Simulation summary

At the PBE+U level, K6Na8Mn2O9 in P-3 shows a net moment of 0.40 μB per atom.
At the DFT (r2SCAN) level, Al2 Hf1 in Fd-3m shows a density of states within about 0.2 eV of the Fermi level of 0.240 states/eV per atom, a shear modulus (Hill average) of 105.7 GPa, a Young's modulus (Hill average) of 248.9 GPa, an elastic constant C11 of 282.0 GPa, an elastic constant C12 of 52.17 GPa and an elastic constant C44 of 99.91 GPa.
At the DFT (PBE) level, Fe1 N1 O2 Sr1 in P4/mmm (+1% isotropic strain within the (001) plane) shows a lattice constant a of 4.037 Å, a lattice constant c of 3.575 Å, a density of 5.401 g/cm³, a mean distance to the nearest neighbour of 2.062 Å, a shortest distance from N to its first shell of neighbours of 1.788 Å and a longest distance from N to its first shell of neighbours of 1.788 Å.
At the PET-OMat-S (machine-learned potential) level, Fe2Co in Fmmm (-1.5% biaxial strain in the (010) plane) shows an energy relative to the unstrained cell of 5.468 meV/atom and a mean in-plane stress, positive in tension of -5.279 GPa.
According to DFT (r2SCAN), Cd1 Mg2 Se6 W1 in Imm2 has a mean electron mass of 0.33 electron masses.
At the DFT (r2SCAN) level, Cu3 Ru1 in Fm-3m shows a net moment of 0.42 μB per atom.
According to DFT (PBE), Nb1 O6 Pb2 Zr1 in P4/mmm has a density of 8.145 g/cm³, a mean distance to the nearest neighbour of 2.223 Å, a lattice constant a of 4.136 Å, a lattice constant c of 8.278 Å and a mean distance from the Nb site to its 6 nearest neighbours of 2.050 Å.
At the DFT (PBEsol) level, Al4 As3 Sb1 in P-43m (+2.25% isotropic strain within the (001) plane) shows an energy relative to the unstrained cell of 7.304 meV/atom and a mean in-plane stress, positive in tension of 2.093 GPa.
At the DFT (r2SCAN) level, Fe1 Mn1 in P4/mmm (remark: doubtful) shows a volume of 10.2 Å³ per atom.
According to DFT (LDA), N4 Sn3 in I-43d has a bulk modulus of 107 GPa. In experiments on N4 Sn3 (Fd-3m), the bulk modulus is 158 GPa (powder, high-pressure X-ray diffraction in argon).
At the MACE-MPA-0 (machine-learned potential) level, Cd2ZrSiO6 in Fm-3m shows an elastic constant C11 of 291.8 GPa, an elastic constant C12 of 126.3 GPa and an elastic constant C44 of -15.91 GPa.
According to DFT (PBEsol), In1 N2 Sc1 in P-4m2 (keeping the GaScN2 lattice) has a static permittivity of 10.7.